Cs₂HgSnS₄ (No. 12) / r²SCAN+rVV10 / computed electronic band gap 2.14 eV
Hf2SnN MAX phase (P63/mmc) / r2SCAN / computed electronic band gap 0.00 eV
scandium orthovanadate (No. 63) / HSE06 / computed electronic band gap 4.63 eV [measured: ScVO4 (I41/amd): optical gap 3.49 eV (77 K, lowest band of the luminescence excitation spectrum)]
Cs2Mg25H52 (I-42m) / HSE06 / computed electronic band gap 3.61 eV
Nb₂Mo₇C₆O₂N₂ (No. 164) / r2SCAN / computed electronic band gap 0.00 eV
CdSb₂O₆ (No. 150) / r²SCAN+rVV10 / computed electronic band gap 1.90 eV [measured: CdSb2O6 (P-31m): band gap 3.48 eV (powder, diffuse reflectance)]
Sr₂Ni₂ScO₄Cl₂F (No. 63) / HSE06 / computed electronic band gap 4.32 eV
La2O2Te (I4/mmm) / DD-r²SCANH with spin-orbit coupling / computed electronic band gap 3.08 eV
ZnMoTeO6 (P21212) / HSE06 / computed electronic band gap 4.34 eV
LiScHf₄Zr₁₅O₃₉ (No. 1) / G0W0 with spin-orbit coupling / computed electronic band gap 2.63 eV
silver antimony diselenide (No. 62) / HSE06 / computed electronic band gap 1.54 eV [measured: AgSbSe2 (Fm-3m): band gap 0.58 eV (298 K)]
Y₃Cd₂Ga₄Ge₂ (No. 164) / r2SCAN / computed electronic band gap 0.00 eV
CsBa₂LaPt₂Zn₂C₁₂ (No. 164) / r2SCAN / computed electronic band gap 0.00 eV
Ag₆Re₂O₈TeSe (No. 4) / HSE06 / computed electronic band gap 1.94 eV
Ga₃Al₅Ge₆SiAs₉ (No. 8) / r2SCAN / computed electronic band gap 0.00 eV
trigonal iron(III) phosphate / r2SCAN / computed electronic band gap 2.38 eV
Li₃Zn₄VS₈ (No. 81) / HSE06 / computed electronic band gap 1.60 eV
Nb₇V₈AsO₃₂ (No. 1) / HSE06 / computed electronic band gap 2.01 eV
CsSiTe₂ (No. 137) / HSE06 / computed electronic band gap 2.18 eV
Rh₂NbSn (No. 139) / r2SCAN / computed electronic band gap 0.00 eV
NiZrTe2 (P3m1) / r²SCAN+rVV10 / computed electronic band gap 0.06 eV
RbCuSc₂O₄ (No. 187) / HSE06 / computed electronic band gap 3.52 eV
Cr3Ru2Ge2 (P4/mmm) / r2SCAN / computed electronic band gap 0.00 eV
Ba₂SrSiO₅ (No. 140) / HSE06 / computed electronic band gap 4.92 eV